{"compound": "NiV₃O₈", "space_group": "P1, no. 1", "method": "r2SCAN+U", "thermal-conductivity-weighted median phonon mean free path Λ_50 at 300 K (Boltzmann transport, r2SCAN with Hubbard U) [nm]": 32.4, "relative weight of four-phonon processes in the scattering of heat-conducting phonons at 300 K (r2SCAN+U Boltzmann transport) [%]": 6.0}
{"compound": "AlB2-type MgB2", "space_group": "P6/mmm", "measured": "bulk modulus 155 GPa (hexagonal MgB2 (AlB2 type), powder, 300 K, synchrotron x-ray diffraction in diamond anvil cell)", "method": "r2SCAN+rVV10", "K_0 [GPa]": 154}
{"compound": "chromium niobate", "space_group": "C2/m, no. 12", "method": "Boltzmann equation in r2SCAN+U", "wave-like tunneling fraction of the lattice thermal conductivity at 300 K from the Boltzmann transport equation with r2SCAN+U [%]": 1.95, "average phonon linewidth-to-frequency ratio at 300 K from the Boltzmann transport equation with r2SCAN+U [%]": 1.07}
{"compound": "Sr₂Au₂Sn", "space_group": "P4/mbm, no. 127", "method": "r2SCAN+rVV10", "shear elastic modulus [GPa]": 14, "Young's modulus E [GPa]": 39}
{"compound": "La₂MgGeO₆", "space_group": "R3̄, no. 148", "method": "HSE06", "mean atomic volume [Å3/atom]": 11.7}
{"compound": "Mg₄TiN₄", "space_group": "Cmcm, no. 63", "system": "temperature: 900, carriers: holes, doping: 19", "method": "r2SCAN", "ratio of the maximum p-type power factor along the best axis to the worst-axis power factor at the same carrier concentration (AMSET, 900 K)": 2.8, "peak p-type ZT at 900 K with an assumed lattice thermal conductivity": 0.50, "deformation potential constant for holes [eV]": 3.6, "AMSET input high-frequency relative permittivity": 5.2, "low-frequency dielectric constant used as input to AMSET": 11.8, "effective polar phonon frequency in energy units [meV]": 81}
{"compound": "Ag₂CdO₄", "space_group": "I4₁/amd, no. 141", "method": "r2SCANh", "remark": "without LO-TO splitting", "highest phonon wavenumber at q = 0 (without LO–TO splitting) [1/cm]": 626}
{"compound": "Al4C2SeS", "space_group": "I-4", "method": "HSE06", "calculated bandgap [eV]": 2.29}
{"compound": "MgHg₂Se₃", "space_group": "Imm2, no. 44", "method": "HSE06", "lattice thermal conductivity along the a axis at 300 K from the Boltzmann transport equation with HSE06 [W/(m K)]": 1.58, "b-axis lattice thermal conductivity at 300 K (HSE06, phonon BTE) [W/(m K)]": 0.89, "BTE-predicted c-direction phonon thermal conductivity κ_ph at 300 K in HSE06 [W/(m K)]": 1.17, "HSE06 BTE mean free path Λ_50 at 50% thermal conductivity accumulation at 300 K [nm]": 50.7, "average lattice thermal conductivity without isotope scattering at 300 K from the Boltzmann transport equation using HSE06 [W/(m K)]": 1.22, "relative contribution of four-phonon processes to the scattering of heat-carrying modes at 300 K, from the Boltzmann transport equation with HSE06 [%]": 32.0}
{"compound": "BaCuBi", "space_group": "P6₃/mmc, no. 194", "system": "wavelength: 555, thickness: 200", "method": "PBEsol", "reflectance at 555 nm [%]": 44, "quasi-static Q_LSPR (−ε_1/ε_2) at 555 nm": 0.00, "L* colour parameter": 72.5, "color coordinate a*": 6, "CIELAB yellow-blue coordinate b*": 8, "chroma √(a*² + b*²)": 10}
{"compound": "Si₈Te₇Se", "space_group": "R3m, no. 160", "method": "HSE06", "calculated SOC-corrected band gap [eV]": 0.00}
{"compound": "TiNbB", "space_group": "Cmcm, no. 63", "system": "(101) face", "method": "r2SCAN", "workfunction [eV]": 4.33}
{"compound": "LiBaB₃S₆", "space_group": "Cc, no. 9", "method": "r2SCAN+rVV10", "r2SCAN-BTE κ_l ∥ a at 300 K [W/(m K)]": 0.76, "lattice thermal conductivity along the b axis at 300 K (BTE, r2SCAN) [W/(m K)]": 0.72, "r2SCAN BTE lattice thermal conductivity along c at 300 K [W/(m K)]": 0.44, "Λ at κ_cum/κ_L = 0.5 (r2SCAN phonon BTE, 300 K) [nm]": 15.8, "r2SCAN-BTE orientationally averaged lattice thermal conductivity at 300 K in the isotopically pure limit [W/(m K)]": 0.64, "four-phonon (4ph) share of scattering among the phonons responsible for heat transport at 300 K from the Peierls–Boltzmann equation in r2SCAN [%]": 35.0}
{"compound": "BiScIn₂S₆", "space_group": "P2₁/m, no. 11", "system": "nonmagnetic calculation", "method": "r2SCAN+rVV10", "shear elastic modulus [GPa]": 30.4, "Young's modulus E [GPa]": 78.7}
{"compound": "magnesite (MgCO3)", "space_group": "R-3c", "measured": "static permittivity 8.1 (291 K, at 0.2 MHz)", "method": "r2SCAN", "static dielectric constant ε_0": 6.5}
{"compound": "Cu₂B₂Te₃Se", "space_group": "C2, no. 5", "method": "r2SCAN", "magnetization M [μ_B/atom]": 0.00}
{"compound": "BaSrO₂", "space_group": "R3̄m, no. 166", "method": "Boltzmann equation in r2SCAN", "fraction of the phonon thermal conductivity carried by interband tunneling at 300 K (r2SCAN BTE) [%]": 5.71, "ratio of maximum to minimum directional lattice thermal conductivity at 300 K from the Boltzmann transport equation with the r2SCAN functional": 1.02, "lowest directional κ_L at 300 K (r2SCAN, phonon BTE) [W/(m K)]": 3.94, "mode-averaged phonon linewidth normalized by frequency at 300 K with the r2SCAN meta-GGA [%]": 4.7, "r2SCAN direction-averaged lattice thermal conductivity κ_L at 300 K [W/(m K)]": 3.96}
{"compound": "Sc₂Ni₂Zn", "space_group": "P4/m, no. 83", "system": "spin-orbit: if heavy", "method": "linear response in r2SCAN", "electron-phonon coupling constant": 0.53}
{"compound": "Lu2Y", "space_group": "R-3m", "method": "r2SCAN", "formation energy per atom [eV/atom]": 0.04}
{"compound": "selenium hexafluoride", "space_group": "R3̄, no. 148", "method": "the Bethe-Salpeter equation for an X-ray absorption spectrum (on r2SCAN's bands)", "F K-edge XANES first-peak cross section (BSE) [Mb]": 2.53}
{"compound": "NaGd₂Te₃", "space_group": "C2/m, no. 12", "method": "r2SCAN", "formation energy per atom [eV/atom]": -1.56}
{"compound": "defect chalcopyrite manganese gallium selenide", "method": "r2SCAN", "min ω_opt(Γ) [1/cm]": 76}
{"compound": "NaErTi2O6", "space_group": "Pmn21", "system": "(210) surface", "method": "r2SCAN+rVV10", "specific surface energy [J m⁻²]": 1.43}
{"compound": "NaInSi₂O₆ pyroxene", "system": "temperature: 300, mass of: Na, mass: 6.9", "method": "Boltzmann equation in r2SCAN, with Na's mass set to 6.9", "directionally averaged κ_L at 300 K from the r2SCAN phonon BTE with one element's mass altered [W/(m K)]": 6.38, "r2SCAN Boltzmann-transport lattice thermal conductivity κ_l along the best-conducting direction at 300 K after mass substitution on one element [W/(m K)]": 8.67, "r2SCAN BTE phonon thermal conductivity κ_ph in the direction of poorest heat conduction at 300 K, with one element assigned a different mass [W/(m K)]": 5.06, "κ_lat anisotropy ratio (max/min) at 300 K from the r2SCAN phonon BTE with mass substitution on a single element": 1.71, "mean phonon thermal conductivity of the isotopically pure crystal at 300 K from the Boltzmann transport equation in r2SCAN, with the mass of one element altered [W/(m K)]": 6.39, "mean phonon Γ/ω at 300 K (r2SCAN BTE, atomic mass of one species altered) [%]": 2.53}